Crystal, Symmetry, System, Theory, Remark, Result, observed
YWN3, "R3c, #161", -, r2SCAN + spin-orbit coupling, -, intrinsic carrier density at 900 K 1.3e+16 per cm³, -
MgP2, Pna21, -, DFT-r2SCAN, -, elastic stiffness constant C11 96.0 GPa; elastic stiffness constant C12 43.2 GPa; elastic stiffness constant C13 44.6 GPa; elastic stiffness constant C22 81.5 GPa; elastic stiffness constant C23 47.6 GPa; elastic stiffness constant C33 81.6 GPa, -
orthorhombic BeSiN2, Pna21, -, DFT-r2SCAN, -, implicit (volume expansion) part of the temperature derivative of the energy gap at 300 K 0.01 meV/K; implicit (lattice dilation) part of the zero-point bandgap correction 9 meV; thermal expansion contribution to the band gap renormalization at 300 K (including zero-point expansion) 10 meV, -
SnB4O7, Pmn21, -, DFT-r2SCAN, -, elastic stiffness constant C11 298 GPa; elastic stiffness constant C12 69.8 GPa; elastic stiffness constant C13 52.6 GPa; elastic stiffness constant C22 333 GPa; elastic stiffness constant C23 45.1 GPa; elastic stiffness constant C33 354 GPa, -
BaGaF5, "P212121, #19", -, DFT-r2SCAN, signs depend on the cell's orientation, piezoelectric constant e14 0.14 C/m2; piezoelectric constant e25 -0.04 C/m2; piezoelectric constant e36 0.11 C/m2, -
Mg2Mn2Ta2O9, "P-3c1, #165", for T = 300 K, r2SCAN+U, -, intragranular κ_lat along the a axis (grain size 100 nm) 3.7 W m⁻¹ K⁻¹; intragrain lattice thermal conductivity along b for a grain size of 100 nm 3.7 W m⁻¹ K⁻¹; lattice thermal conductivity along the c axis within a single 100 nm grain 3.1 W m⁻¹ K⁻¹, -
indium(I) iodide (InI), "Cmcm, #63", -, r2SCAN + spin-orbit coupling, -, "intrinsic a-axis conductivity per unit relaxation time (σ_a/τ) at T = 600 K 3.1e-05 ×10¹⁸ per Ω m s; intrinsic a-axis conductivity per unit relaxation time (σ_a/τ) at T = 900 K 0.0031 ×10¹⁸ per Ω m s; b-axis electrical conductivity per relaxation time σ/τ of the undoped material at 600 K 1.5e-05 ×10¹⁸ per Ω m s; b-axis electrical conductivity per relaxation time σ/τ of the undoped material at 900 K 0.0016 ×10¹⁸ per Ω m s; conductivity-to-relaxation-time ratio (undoped, c direction, 600 K) 6.4e-05 ×10¹⁸ per Ω m s; conductivity-to-relaxation-time ratio (undoped, c direction, 900 K) 0.0062 ×10¹⁸ per Ω m s", -
ScNbNi2Sn2, R3m, electrons, r2SCAN + spin-orbit coupling, "The undoped crystal's own electrons and holes change the coefficient by 10 μV/K or more up to 10¹⁹ per cm³ at 600 K and up to 10²⁰ at 900 K, and the second set's often at heavier doping and lower temperature too. Those values hang on the gap, and on giving electrons and holes the same relaxation time. HSE06 gives these bands a gap of 0.60 eV", maximum power factor divided by relaxation time at 300 K 20 ×10¹⁰ W/(m K² s); maximum power factor divided by relaxation time at 600 K 46 ×10¹⁰ W/(m K² s); maximum power factor divided by relaxation time at 900 K 65 ×10¹⁰ W/(m K² s), -
Cu2ZnSiSe4, I-42m, -, DFT-r2SCAN, -, rms atomic displacement of copper per Cartesian direction at 0 K 0.053 Å; rms atomic displacement of zinc per Cartesian direction at 0 K 0.049 Å; rms atomic displacement of silicon per Cartesian direction at 0 K 0.048 Å; rms atomic displacement of selenium per Cartesian direction at 0 K 0.042 Å, -
Ba2SmInSe5, "Cmc21, #36", -, r2SCAN+rVV10, 4f levels left out, P_s 27.2 μC cm⁻²; upper-bound estimate of the polarization reversal barrier E_b 148 meV atom⁻¹; polar double-well depth (upper bound) 148 meV atom⁻¹; intrinsic coercive field E_c (upper bound) 68.4 MV/cm; nonpolar reference energy per atom above the polar state 148 meV atom⁻¹, -
MgCd4O5, "I-4, #82", -, DFT-r2SCAN, -, isotropic average of the electronic dielectric tensor 5.23, -
MgAg2Cd, Fm-3m, -, DFT-r2SCAN, -, phonon energy at 50% accumulation of the 77 K electrical resistivity 7.2 meV, -
MgInGaSe4, I-4, at 600 K, r2SCAN+rVV10, -, phonon frequency below which 50% of the heat is carried for a grain size of 100 nm 41 cm⁻¹; phonon frequency below which 90% of the heat is carried for a grain size of 100 nm 85 cm⁻¹, -
Ba2Cu2O3, "C2/m, #12", -, DFT-r2SCAN, -, rms atomic displacement of barium per Cartesian direction at 0 K 0.041 Å; rms atomic displacement of copper per Cartesian direction at 0 K 0.049 Å; rms atomic displacement of oxygen per Cartesian direction at 0 K 0.071 Å, -
cubic nickel diphosphide, "Pa-3, #205", -, DFT-r2SCAN, -, ΔV_ZP/V_static 0.60 % of volume; average atomic volume at 300 K 13.55 Å3/atom; mass density at 300 K 4.93 g/cm³; bulk modulus without zero-point or thermal effects 156 GPa; bulk modulus at 0 K 152 GPa; bulk modulus at 300 K 150 GPa, density 4.7 g/cm³ (pyrite); NiP2 (C2/c): volume 14.50 Å³/atom (diffraction)
PdSe, P42/m, -, DFT-r2SCAN, without LO-TO splitting, maximum zone-center phonon frequency (no LO-TO splitting) 259 cm⁻¹, -